Within r²SCAN, Sn3Ge5 [Pm] is found to have a V/N of 27 Å^3/atom.
Within PBE+D3(BJ), SnReS₂Se₂ [P3m1] is found to have a D_calc of 6.974 g cm⁻³, an average nearest-neighbor distance ⟨d_NN⟩ of 2.544 Å, a lattice parameter along the a axis of 3.489 Å, a unit-cell edge length c of 11.90 Å and a ⟨d_NN⟩ (Sn site, 6-fold coordination) of 2.641 Å.
cubic rubidium selenide (under 4 GPa) was studied in GGA-PBEsol, where its V/N equals 35 Å^3/atom. Experimentally, Rb2Se (Fm-3m) at ambient pressure has a volume of 42.97 Å³/atom (diffraction).
Within MACE-MPA-0 (machine-learned potential), GeO [Fm-3m] is found to have a longitudinal wave velocity of the polycrystalline aggregate of 6.560 km s⁻¹, a transverse sound velocity v_t of the polycrystalline aggregate of 2.640 km s⁻¹ and a Debye temperature from elastic constants of 372.1 K.
Ga₂Al₂N₃P [P3m1] was studied in PET-OMat-S (machine-learned potential), where its ΔH_f equals -0.7 eV/atom.
Within r²SCAN, cubic perovskite sodium antimonate is found to have a V/N of 12 Å^3/atom. Experiment gives NaSbO3 (R-3) a volume of 12.92 Å³/atom (diffraction).
Within GGA-PBE, K₂TeCl₃Br₃ [R3m] (remark: doubtful) is found to have a conduction-band effective mass of 0.44 m0.
ordered In₀.₂₅Ga₀.₇₅P [R3m] (+2.4% [11̄00] uniaxial strain) was studied in GGA-PBE, where its conduction-band effective mass equals 0.08 m0.
lithium niobite (LiNbO₂) (biaxial ε_∥ = +2%, (0001) plane) was studied in PBE0@PBE, where its calculated lowest direct band-gap energy E_dir equals 2.958 eV.
Hf₂GeSiO₈ [I4̄] (under 3 GPa) was studied in LDA, where its calculated energy gap equals 4.4 eV.
diphosphorus trisulfide [C2/m] was studied in PBE+D3(BJ), where its lattice parameter along the a axis equals 12.61 Å, its b-axis length equals 3.372 Å, its unit-cell edge length c equals 8.784 Å, its D_calc equals 2.814 g cm⁻³, its average nearest-neighbor distance ⟨d_NN⟩ equals 2.187 Å and its angle between the a and c axes of the conventional cell equals 92.56 deg.
BaSrTi2O6 [I4mm] (+2.4% biaxial strain in the (001) plane) was studied in GGA-PBE, where its calculated energy gap equals 1.7 eV. In the lab, Ba0.5Sr0.5TiO3 (alloy, Pm-3m) shows an optical gap of 3.2 eV (film, spin-coated at 8000 rpm on Si(100), annealed 850 C, reflectance Tauc plot).